Calculated properties

Calculations on KB6 [Pm-3m, cubic] with PET-OMAD-S (machine-learned potential) yield an atomic volume of 10.6 Å^3/atom.
Calculations on ZnMoF6 [I4/mmm] with DFT (PBEsol) yield an atomic volume of 15.6 Å^3/atom.
Calculations on AgCu2La8 [C2/m, monoclinic] (-0.8% biaxial strain in the (010) plane) with DFT (PBEsol) yield an atomic volume of 28.5 Å^3/atom.
With TM, we obtain for Ga2Fe6N [P4/mmm, tetragonal] (+2.4% biaxial strain in the (001) plane, other dimensions held) a magnetic moment of 1.32 μB/atom.
Calculations on Sn2GeS6 [P-3m1] (on the lattice of Sn2GeSe6) with TPSS yield a calculated E_g (direct) of 0.759 eV.
With DFT (PBEsol), we obtain for YLaO3 [Imma, orthorhombic] an atomic volume of 15.1 Å^3/atom.
With DFT (PBEsol), we obtain for SnSc2PtO6 [R3, rhombohedral] an average DOS within approximately ±0.2 eV of the Fermi level of 0.599 states/eV per atom.
Calculations on ordered CrSeCl0.5I0.5 [Pmm2, orthorhombic] (+1% biaxial strain in the (001) plane) with r²SCAN+SOC yield a magnetic moment of 1.00 μB/atom.
Calculations on hexagonal WC (-2.4% uniaxial strain along [1-100]) with r2SCAN meta-GGA yield an atomic volume of 10.3 Å^3/atom. When unstrained WC (P-6m2) is measured, the volume is 10.38 Å³/atom (diffraction).
Calculations on Bi4Rh3CoP4 [P1, triclinic] (-1% biaxial strain in the (100) plane) with DFT (PBEsol) yield a strain energy per atom of 3.137 meV/atom and a direction-averaged in-plane stress σ_ip (positive for tension) of -2.598 GPa.
Calculations on GaIn8Si [P1, triclinic] with AM05 yield an average DOS within approximately ±0.2 eV of the Fermi level of 0.433 states/eV per atom.
With DFT (PBEsol), we obtain for NiCr3 [Pm-3n, cubic] (+1% biaxial strain in the (001) plane, other dimensions held) an average DOS within approximately ±0.2 eV of the Fermi level of 1.484 states/eV per atom, a strain energy per atom of 4.222 meV/atom and a direction-averaged in-plane stress σ_ip (positive for tension) of 6.233 GPa.
With GAM, we obtain for Ga12Cu2LaSr [I4/mmm, tetragonal] (remark: doubtful: it includes the strain energy of another functional's geometry) a heat of formation of -0.22 eV/atom.
With DFT (PBEsol), we obtain for TiCoNi2Ge2 [P4mm] a transverse wave speed c_T in a polycrystalline solid of 2.365 km/s and a Debye temperature Θ_D from the average sound velocity of 338.7 K.
With HISS, we obtain for TaLa2N3O [Immm, orthorhombic] a calculated E_gap of 1.80 eV.
With r2SCAN meta-GGA, we obtain for Pd2IrGe4 [P-1, triclinic] (+2% uniaxial strain along [001], other dimensions held) an average DOS within approximately ±0.2 eV of the Fermi level of 0.310 states/eV per atom, a strain energy per atom of 5.007 meV/atom and a uniaxial stress σ (positive in tension) of 4.846 GPa.
Calculations on Nb5Mn4Ru [P4/mmm] (+3% biaxial strain in the (001) plane) with OFR2 (remark: doubtful: the average over energy may be far from the value at the Fermi level itself, and can even change the other way) yield an average DOS within approximately ±0.2 eV of the Fermi level of 0.505 states/eV per atom.
With WC, we obtain for NiRu2Mo [P4/mmm, tetragonal] an average DOS within approximately ±0.2 eV of the Fermi level of 0.714 states/eV per atom and an average v_F of 4.306 10⁵ m/s.
With RS-DDH, we obtain for ordered K0.5Rb2.5AgBr2 [C2/m, monoclinic] (-2.25% uniaxial strain along [100]) a calculated E_gap of 3.27 eV.
With PET-OMAD-S (machine-learned potential), we obtain for CV2 [P-3m1] (+1% biaxial strain in the (11-20) plane) an atomic volume of 10.7 Å^3/atom. In the lab, unstrained CV2 (Pbcn) shows a volume of 10.99 Å³/atom (diffraction).
With SevenNet-l3i5 (machine-learned potential), we obtain for ordered Sn0.1875Ge0.75Si0.0625 [R3m, rhombohedral] (+1.6% biaxial strain in the (0001) plane) an atomic volume of 26.0 Å^3/atom.
With r2SCAN meta-GGA, we obtain for double perovskite WNiSr2O6 [I4/m, tetragonal] (+2% uniaxial strain along [001]) a magnetic moment of 0.20 μB/atom.
Calculations on Ag3NO3Se [R3c, rhombohedral] with HSE06 hybrid DFT yield a calculated E_gap of 1.83 eV.
Calculations on AlPt3 [Pm-3m, cubic] (+1% biaxial strain in the (111) plane) with v2-sregTM yield a calculated E_gap of 0.00 eV.
Calculations on Cu2Pt3Mg3 [Immm, orthorhombic] with PET-OMat-S (machine-learned potential) yield an atomic volume of 15.1 Å^3/atom.
With r²SCAN+D3(BJ), we obtain for In2Se5 [Cc, monoclinic] (-1% uniaxial strain along [100]) an atomic volume of 27.7 Å^3/atom.
Calculations on Ag2LiPt5 [I4/mmm, tetragonal] (+3% biaxial strain in the (001) plane, other dimensions held) with DFT (PBEsol) yield an average DOS within approximately ±0.2 eV of the Fermi level of 0.683 states/eV per atom, a strain energy per atom of 32.61 meV/atom and a direction-averaged in-plane stress σ_ip (positive for tension) of 11.05 GPa.
With DFT (PBEsol), we obtain for Bi2S3 [P31c, trigonal] an atomic volume of 24.8 Å^3/atom. As measured, Bi2S3 (Pnma) has a volume of 24.91 Å³/atom (diffraction).
Calculations on SiF4 [C2/c] with r²SCAN+D3(BJ) yield a CBM effective mass of 0.62 m_e.
Calculations on L21 Co2MnGe (+2% biaxial strain in the (111) plane, other dimensions held) with PBEsol+DMFT yield a calculated E_gap of 0.00 eV. Measurements on unstrained Co2MnGe (L21 Heusler, Fm-3m) find a band gap of 0 eV (metallic, no gap).
With r2SCAN meta-GGA, we obtain for θ-Al2Cu [I4/mcm] an atomic volume of 14.4 Å^3/atom. As measured, it has a volume of 14.96 Å³/atom (diffraction).
Calculations on AgPd3Sc2 [P4mm, tetragonal] (+2% biaxial strain in the (001) plane) with DFT (PBEsol) yield an average DOS within approximately ±0.2 eV of the Fermi level of 0.607 states/eV per atom, a strain energy per atom of 6.278 meV/atom and a direction-averaged in-plane stress σ_ip (positive for tension) of 3.065 GPa.